DFT results

Compound & Symmetry & Functional & Remark & Calculated band gap [eV] & lab value \\
\hline
NbBiBa$_{2}$O$_{6}$ & Cmc2$_{1}$ & LAK & - & 3.2 & NbBiBa2O6 (double perovskite, R-3): band gap 2.8 eV (film, 300 K, UV-vis-NIR absorption) \\
PdSn3V16O48 & P2 & HSE06 & - & 2.7 & - \\
Al$_{24}$SnGe$_{4}$TcO$_{48}$ & C2 & HSE06 & - & 3.2 & - \\
Al$_{16}$Ag$_{16}$GeTe$_{7}$S$_{24}$ & P2 & r2SCANh & - & 1.2 & - \\
La2CoScO6 & P21/c & r2SCAN & - & 2.1 & - \\
SnMn$_{3}$ZrB & P6/mmm & r2SCAN & - & 0.0 & - \\
NbAlSr$_{2}$O$_{6}$ & Fm$\bar{3}$m & DD-r2SCANH with spin-orbit coupling & - & 5.6 & - \\
MoB$_{2}$O$_{6}$ & Pmn2$_{1}$ & HSE06 & - & 4.6 & - \\
Tb$_{2}$PbI$_{2}$ & P$\bar{3}$m1 & HSE06 & 4f levels left out & 0.2 & - \\
CaLaAlSiN4 & P21 & HSE06 & - & 4.0 & - \\
WZr$_{6}$GdO$_{16}$ & I422 & HSEsol & - & 2.3 & - \\
ZnS$_{2}$H$_{2}$ & Fdd2 & HSE06 & - & 4.3 & - \\
Sn$_{2}$Sc$_{9}$N$_{8}$ & P$\bar{3}$m1 & r2SCAN+rVV10 & - & 0.0 & - \\
Hf$_{2}$Sc$_{3}$B$_{4}$N$_{3}$ & P3m1 & r2SCAN & - & 0.0 & - \\
garnet-type Ga$_{3}$Lu$_{2}$La$_{3}$O$_{12}$ & - & HSE06 & - & 4.8 & - \\
ordered WSe$_{0.5}$S$_{1.5}$ & Pnma & HSE06 & - & 1.7 & - \\
PtMn$_{2}$Zn$_{36}$HgTe$_{40}$ & Pm & HSE06 & - & 0.0 & - \\
PbCa$_{7}$Se$_{6}$S$_{2}$ & P4/mmm & an optimally tuned hybrid with spin-orbit coupling & - & 1.9 & - \\
Be$_{2}$ZnS$_{3}$ & Cc & HSE06 & - & 4.5 & - \\
CoGe2As4 & P-3m1 & r2SCAN & - & 0.0 & - \\
LiTl11Sr12Br24Cl12 & Cm & r2SCAN+rVV10 & - & 4.1 & - \\
BaTaN2 & P4/nmm & r2SCAN & - & 0.0 & - \\
YScO$_{4}$ & P2$_{1}$/m & r2SCAN & - & 4.2 & - \\
Al$_{2}$ZnMgGeTe$_{3}$ & Pmc2$_{1}$ & HSE06 & - & 2.0 & - \\
Ta$_{2}$Zn$_{2}$LiF$_{15}$ & P2/c & HSE06 & - & 6.6 & - \\
Sb2O5 & P21 & HSE06 & - & 2.9 & Sb2O5 (phase not stated): band gap 3.0 eV (anodic passive film on the metal) \\
UVO$_{11}$AsSe & P$\bar{1}$ & HSE06 & - & 3.4 & - \\
HgCa$_{3}$Te$_{3}$Se & Pm$\bar{3}$m & HSE06 & - & 0.0 & - \\
MgF$_{2}$ & P2/m & HSE06 & - & 9.2 & MgF2 (P42/mnm): optical gap 11.8 eV (single crystal, approximate one-photon absorption edge) \\
SrLiAs & Pnma & DD-RSH-CAM with spin-orbit coupling & - & 1.8 & - \\
ordered In$_{0.5}$Al$_{0.5}$Se & C2/c & HSE06 & - & 1.7 & - \\
SnMg$_{30}$Se$_{32}$ & Pm$\bar{3}$m & HSE06 & - & 1.1 & - \\